How well do first-principles methods describe epsilon-Fe2N?

### Volume
| source | value | notes |
|---|---|---|
| DFT-r2SCAN | 10.09 Å³/atom | calculated |
| lab | 9.75 Å³/atom | diffraction |

### Lattice constant a
| source | value | notes |
|---|---|---|
| DFT-r2SCAN | 4.951 Å | calculated |
| lab | 4.787 Å | diffraction |

### Lattice constant c
| source | value | notes |
|---|---|---|
| DFT-r2SCAN | 4.432 Å | calculated |
| lab | 4.42 Å | diffraction |